DFT results

According to DFT-HSE06, MgLi₂SnSe₃Te in Cm, no. 8 has a calculated minimum direct energy gap of 2.097 eV.
At the GW (G₀W₀@PBEsol) level, ScIn₂AlN₄ in R3m, no. 160 shows a calculated minimum direct energy gap of 2.501 eV.
According to DD-r2SCANH, KCdBiCl₆ in P312, no. 149 has a calculated minimum direct energy gap of 6.478 eV.
At the DFT-PBEsol level, MgAgCl3 in R-3 (+4.5% biaxial strain in the (0001) plane) shows a calculated minimum direct energy gap of 3.091 eV.
According to TASK, PbMoSe₄ in I4₁/a, no. 88 has a calculated minimum direct energy gap of 0.809 eV.
At the DFT-r2SCAN level, Sr₂MgSb₂ in Cmc2₁, no. 36 (uniaxial ε_[001] = -2.4%, ε_⊥ = 0) shows a calculated minimum direct energy gap of 1.360 eV.
According to WC, Al2BP2As in P3m1 (+1% biaxial strain in the (0001) plane, other dimensions held) has a calculated minimum direct energy gap of 1.150 eV.
At the MS-PBEl level, LiAlTe₂O₈ in C2/m, no. 12 (constrained to the LiAlSe₂O₈ lattice) shows a calculated minimum direct energy gap of 2.049 eV.
According to DFT-HSE06, ScAgSSe in Cm, no. 8 (-1% (010) biaxial strain) has a calculated minimum direct energy gap of 2.450 eV.
According to B3LYP, AlB₂N₃ in Cmc2₁, no. 36 has a calculated minimum direct energy gap of 6.643 eV.
According to DFT-HSE06, Zn₃MoO₆ in R3, no. 146 (-1% (0001) biaxial strain) has a calculated minimum direct energy gap of 3.210 eV.
At the DSH level, CaPbO₃ in C2/m, no. 12 shows a calculated minimum direct energy gap of 3.493 eV.
According to TASK, Mg₄Cd₂Te₃S₃ in P1, no. 1 has a calculated minimum direct energy gap of 3.267 eV.
At the HISS+SOC level, SrCaAuSb in F4̄3m, no. 216 (constrained to the SrCaAuBi lattice) shows a calculated minimum direct energy gap of 0.547 eV.
According to DFT-PBEsol, ScGaAlN₃ in Imm2, no. 44 (-1% (001) biaxial strain) has a calculated minimum direct energy gap of 1.872 eV.
At the DFT-HSE06 level, Zn₂SSe in I4̄2d, no. 122 ((110) in-plane biaxial strain of +1%, no out-of-plane cell relaxation) shows a calculated minimum direct energy gap of 2.664 eV, an E_strain of 2.127 meV/atom and a mean in-plane stress σ_∥ (positive = tensile) of 1.551 GPa.
According to DFT-HSE06, KHI2 in I4/mcm (+3% biaxial strain in the (001) plane) has a calculated minimum direct energy gap of 4.609 eV, an E_strain of 4.647 meV/atom and a mean in-plane stress σ_∥ (positive = tensile) of 0.690 GPa.
At the DFT-PBEsol level, zinc-blende GaSb in F-43m (-1.2% biaxial strain in the (111) plane) (remark: doubtful: the gap is so narrow that the bands may be crossed or inverted) shows a calculated minimum direct energy gap of 0.106 eV. As measured, unstrained GaSb (F-43m) has a band gap of 0.8 eV (80 K, optical absorption edge).
At the DFT-HSE06 level, KTlGe₂Br₆ in R3, no. 146 shows a calculated minimum direct energy gap of 3.553 eV.
According to DFT (LDA), Sn2Ge2STe3 in R3m has a calculated minimum direct energy gap of 0.270 eV.
According to HISS+SOC, Pb₃Zn₂SeTe₄ in R3m, no. 160 has a calculated minimum direct energy gap of 1.319 eV.
At the HISS+SOC level, In₄Al₂As₃P₃ in P3m1, no. 156 shows a calculated minimum direct energy gap of 1.631 eV.
According to DD-PBE0, AlNbO₄ in Cmmm, no. 65 (uniaxially strained by -3% along [100]) has a calculated minimum direct energy gap of 3.445 eV.
According to LC-ωPBE, Ag3TiF7 in Cm (on the lattice of Ag3HfF7) has a calculated minimum direct energy gap of 9.836 eV.